| formula | symmetry | system | functional | remark | result | lab value |
|---|---|---|---|---|---|---|
| Mo3WS8 | Pmm2 | - | GFN1-xTB (tight binding) | doubtful: it relaxed to a cell whose proportions differ from the given one's by over 8% | wavenumber of the lowest-lying optical phonon at the Brillouin zone centre (negative if imaginary) 21.60 cm⁻¹ | - |
| kesterite-type SnCu2MgS4 | - | uniaxial ε_[001] = +1.5%, ε_⊥ = 0 | PBEsol | - | hole eff. mass (directional harmonic avg.) 0.235 m_0; strain energy E_s 1.130 meV/atom; uniaxial stress (tension positive) 1.410 GPa | - |
| ScCu4In3O8 | C2/m | - | PBEsol | doubtful | hole eff. mass (directional harmonic avg.) 4.275 m_0 | - |
| AlGa3N4 | P3m1 | +1% (10-10) biaxial strain, out-of-plane dimension fixed | BLYP+D3 | - | calculated min. direct gap 2.322 eV | AlGa3N4 (alloy, P63mc): band gap = 3.95 eV (film, 106 nm, 300 K, spectroscopic ellipsometry) |
| GeYInSe4 | I-4m2 | fixed GeBiInSe4 cell | PBE | doubtful | near-Fermi-level density of states (DOS, window half-width ≈ 0.2 eV) 0.225 states/eV per atom | - |
| NaLi2Bi3S6 | C2/m | - | PBE+D4 | - | electron effective mass 0.26 m_0 | - |
| Rb4SeS4 | P-43m | - | MACE-MPA-0 (machine-learned potential) | - | arithmetic mean of the Voigt and Reuss shear moduli 7.01 GPa; E_VRH 17.93 GPa; single-crystal elastic constant C11 26.47 GPa; single-crystal elastic constant C12 6.93 GPa; single-crystal elastic constant C44 5.61 GPa | - |
| Au5V2Ti | Ibam | - | PBE | - | lattice parameter along the a axis 5.787 Å; unit-cell parameter b 11.49 Å; unit-cell edge length c 8.122 Å | - |
| Ta2W2Se7Te | P1 | +1.6% uniaxial strain along [001] | r2SCAN+D3(BJ) | doubtful | near-Fermi-level density of states (DOS, window half-width ≈ 0.4 eV) 0.451 states/eV per atom | - |
| In2TeSe | - | 2D sheet | rSCAN | doubtful | E_vac − E_CBM 4.3 eV | - |
| Ga2CS | P3m1 | (0001)-plane biaxial strain: +1% | PBE | - | wavenumber of the lowest-lying optical phonon at the Brillouin zone centre (negative if imaginary) 98.87 cm⁻¹ | - |
| AuFe4C2P | I4/mcm | - | PBE | - | enthalpy of formation 0.4 eV atom⁻¹ | - |
| MoTiS2Se2 | Pm | - | PBE+D3(BJ) | - | enthalpy of formation -0.9 eV atom⁻¹ | - |
| MgCu2-type Al2Sr | - | - | PBEsol+D3(BJ) | - | bulk modulus 57 GPa | - |
| monoclinic InSe | C2/m | - | PBE+D3(BJ) | without LO-TO splitting | maximum zone-center phonon frequency (no LO-TO splitting) 212 cm⁻¹ | InSe (gamma (layered), R3m): highest zone-centre phonon = 227 cm⁻¹ (Raman) |
| VGe2Sb | P3m1 | - | rev-vdW-DF2 | - | calculated band gap E_g 0.0 eV | - |
| ZnHgSSe | R3m | under an applied pressure of 2 GPa | PBE | - | lattice parameter along the a axis 4.049 Å; unit-cell edge length c 20.47 Å; crystal density 6.464 g/cc; average distance from each atom to its closest neighbor 2.454 Å; minimum first-shell distance around Zn 2.424 Å; longest center-to-vertex distance in the Zn coordination polyhedron 2.442 Å | - |
| α-Ta5Si3 | I4/mcm | +1% biaxial strain in the (001) plane | LDA | - | lattice parameter along the a axis 6.542 Å; unit-cell edge length c 11.67 Å; crystal density 13.15 g/cc; average distance from each atom to its closest neighbor 2.554 Å; minimum first-shell distance around Si 2.412 Å; longest center-to-vertex distance in the Si coordination polyhedron 2.917 Å | unstrained Ta5Si3 (I4/mcm): density = 13.06 g/cm³ (X-ray); unstrained Ta5Si3 (α, Cr5B3 type, I4/mcm): a = 6.516, c = 11.873 Å |
| LiAsZr2O6 | P4/mmm | - | PBE | without LO-TO splitting | maximum zone-center phonon frequency (no LO-TO splitting) 785 cm⁻¹ | - |
| ZnGaInO4 | R3m | (0001)-plane biaxial strain: -0.8% | r2SCAN+rVV10 | - | strain energy E_s 1.379 meV/atom; avg. in-plane stress (+ = tension) -2.447 GPa | - |
| CdCuS2 | P-4m2 | - | PET-OMat-S (machine-learned potential) | - | arithmetic mean of the Voigt and Reuss shear moduli 13.97 GPa; E_VRH 39.09 GPa; single-crystal elastic constant C11 94.05 GPa; single-crystal elastic constant C12 41.25 GPa; single-crystal elastic constant C13 60.18 GPa; single-crystal elastic constant C33 70.06 GPa | - |
| WPI | - | 2D sheet, +1.5% in-plane biaxial strain | r2SCAN | without LO-TO splitting | maximum zone-center phonon frequency (no LO-TO splitting) 312 cm⁻¹ | - |
| Bi2MnNbBa | I-4m2 | - | optB88-vdW | - | net magnetic moment μ 0.4 Bohr magnetons per atom | - |
| Mo2WTa2 | I4mm | (001)-plane biaxial strain: +0.75% | PBE | - | near-Fermi-level density of states (DOS, window half-width ≈ 0.2 eV) 0.509 states/eV per atom; strain energy E_s 2.627 meV/atom; avg. in-plane stress (+ = tension) 3.336 GPa | - |